Calculated properties

With rVV10, we obtain for Se$_{Br}$ (site 3 of 3) in Sc$_2$H$_2$ClBr$_3$ (space group P3m1) (substituted fraction x = 1/12) (remark: doubtful: the moment doesn't fit the electron count, so bands are partly filled on this k-mesh) a net spin moment of the cell of 0.863 μB and a largest spin moment on one atom of 0.323 μB.
With DFT (PBEsol), we obtain for the (11-20) face of Zr$_3$C$_2$ (space group R-3m) (9.9 Å thin film) a work function of 3.12 eV.
Calculations on PdSe$_6$Br$_2$ (space group P-1) with TM yield a calculated widest gap near the Fermi level of 0.916 eV and a calculated gap between filled and empty levels of 0.916 eV.
Calculations on Sn$_{Mo}$ in Zn$_2$Mo$_3$O$_8$ (space group P6$_3$mc) (substituted fraction x = 1/6) with hybrid DFT (HSE06) (remark: doubtful: this method may have relaxed the cell to another structure than the given one) yield a calculated widest gap near the Fermi level of 1.359 eV and a calculated gap between filled and empty levels of 1.359 eV. When undoped Zn2Mo3O8 (P63mc) is measured, the band gap is 1.55 eV (single crystal, photoelectrochemical photocurrent spectrum).
With DFT (r2SCAN), we obtain for neutral As$_{In}$ (site 1 of 6) in In$_8$P$_7$As (space group Amm2) (supercell size: 32 atoms) a mean outward shift of the defect site's first shell of neighbours of -0.010 Å and a largest shift of a host atom of 0.016 Å.
With DFT (LDA), we obtain for Re$_{Cu}$ in L21 TiCu$_2$Al (12.5% Re doping) a density of states within about 0.4 eV of the Fermi level of 0.504 states/eV per atom.
With DFT (r2SCAN), we obtain for In$_{Ge}$ in double perovskite MgLa$_2$GeO$_6$ (substituted fraction x = 1/4) a lattice constant a of 5.584 Å, a lattice constant c of 13.46 Å, a mean distance from the doped site to its 6 nearest neighbours of 2.097 Å and a change in volume per atom of 3.288 %.
Calculations on Sr$_2$YS$_3$ (space group P-3m1) with SOGGA yield a density of states within about 0.4 eV of the Fermi level of 0.258 states/eV per atom.
Calculations on NbNi$_2$Zn$_3$ (space group P4/mmm) with r2SCAN-L (remark: doubtful: it includes the strain energy of another functional's geometry) yield a formation energy of -0.18 eV/atom.
Calculations on the (11-20) face of ZnTe (space group P6$_4$22) (11.4 Å thin film) with hybrid DFT (HSE06) yield a mean distance to the nearest neighbour of 2.628 Å, a distance between the film's outermost nuclei of 11.27 Å and a shortest distance between two atoms of 2.521 Å.
With PBEsol+DMFT, we obtain for Pt$_{Ca}$ in infinite-layer CaCuO$_2$ (substituted fraction x = 1/8) a largest lasting moment of a d shell in the paramagnet of 0.018 μB and a largest instantaneous moment of a d shell of 0.451 μB.
With DFT (PBEsol), we obtain for the (100) face of InGa$_3$Al$_2$N$_6$ (space group C2) (9.6 Å thin film) a calculated band gap of 1.48 eV.
With r2SCAN+D3(BJ)-ATM, we obtain for the (100) face of BaMgBiF (space group P4/nmm) (9.3 Å thin film) a surface energy of 0.72 J/m2.
Calculations on Na$_2$Li$_2$IrO$_4$ (space group C2/m) with r2SCAN+rVV10 yield a largest spin moment on one atom of 0.538 μB.
With DFT (LDA), we obtain for the (11-20) face of RbAlPH (space group P6$_3$mc) (9.9 Å thin film) an electron affinity of 2.09 eV.
Calculations on Li$_{Cr}$ in rocksalt CrN (substituted fraction x = 1/16) with hybrid DFT (HSE06) (remark: not the ground state) yield a density of states within about 0.4 eV of the Fermi level of 0.176 states/eV per atom, a spin polarisation near the Fermi level of 99.26 %, a net spin moment of the cell of 43 μB and a largest spin moment on one atom of 2.637 μB.